Simulation summary

HSE06 hybrid DFT gives α-ZrNCl [Pmmn] a theoretical band gap of 2.9 eV. Measurements on ZrNCl (R-3m) find a band gap of 2.5 eV.
r2SCAN meta-GGA predicts that alpha-GeTe has a density of 5.94 g/cm³, an energy above competing phases of 36 meV/atom and a cohesive energy of 3.10 eV/atom. As measured, it has a density of 6.19 g/cm³ (rhombohedral) and a cohesive energy of 589 kJ/mol (heats of formation).
r2SCAN meta-GGA gives Rb2PoO3 [P-3] a density of 5.16 g/cm³, an energy above competing phases of 25 meV/atom and a cohesive energy of 3.46 eV/atom.
Boltzmann equation in r2SCAN gives α-ZnP2O6 (temperature: 300) a mean lattice thermal conductivity at 300 K by the Boltzmann equation in r2SCAN of 4.10 W/(m K), a lattice thermal conductivity in r2SCAN at 300 K in the worst direction of 2.44 W/(m K), a ratio of the lattice thermal conductivity in r2SCAN at 300 K in the best direction to that in the worst of 3.0, a mean width of the phonons, as a share of their frequency, in r2SCAN at 300 K of 2.3 % and a share of the lattice thermal conductivity that is tunnelling between modes at 300 K by the Boltzmann equation in r2SCAN of 10 %.
r2SCAN meta-GGA gives ScBO3 [Cmc21] a net moment of 0.0 μB per atom.
DFT (PBEsol) gives NaCaPt2P2 [P-6m2] a density of 7.26 g/cm³ and a states at Fermi level of 0.55 per eV per atom.
derived from a calculation of effective masses (r2SCAN on HSE06+D3's structure, without spin-orbit coupling) gives Cu7Ga11S20 [P222] a mean electron mass within the layers in r2SCAN of 0.25 mₑ.
r2SCAN meta-GGA predicts that Li2CuAl [Fm-3m] has a density of 3.23 g/cm³, a cohesive energy of 2.67 eV/atom and a states at Fermi level of 0.288 per eV per atom.
r2SCAN meta-GGA gives KPdGe [P4/nmm] a density of 4.76 g/cm³, an energy above competing phases of 10 meV/atom, a cohesive energy of 3.32 eV/atom and a states at Fermi level of 0.33 per eV per atom.
r2SCAN+rVV10 gives K2SnSe3 [Cmce] a net moment of 0.0 μB per atom.
PBEsol, Reuss's bound at 300 K predicts that NiSi2P3 [Cm] has a Reuss bulk modulus at 300 K by PBEsol of 111.1 GPa.
r2SCAN+rVV10 with independent particles and r2SCAN+rVV10's gap gives CdInGaSe4 [I-4] an electronic permittivity by independent particles of 7.30 and a spread of the onset of absorption between polarisations of 0.25 eV.
r2SCAN+rVV10 gives LuMgSn [I4/mmm] a net moment of 0.0 μB per atom.
PBEsol, Reuss's bound at 300 K predicts that Ho2CBi [P63/mmc] has a Reuss bulk modulus at 300 K by PBEsol of 83.3 GPa.
r2SCAN+rVV10 predicts that NaMgAs [P63mc] has an energy of formation of -0.7 eV per atom.
r2SCAN+rVV10 gives TlGeI2Cl [Cm] a density of 5.12 g/cm³, an energy above competing phases of 57 meV/atom and a cohesive energy of 2.76 eV/atom.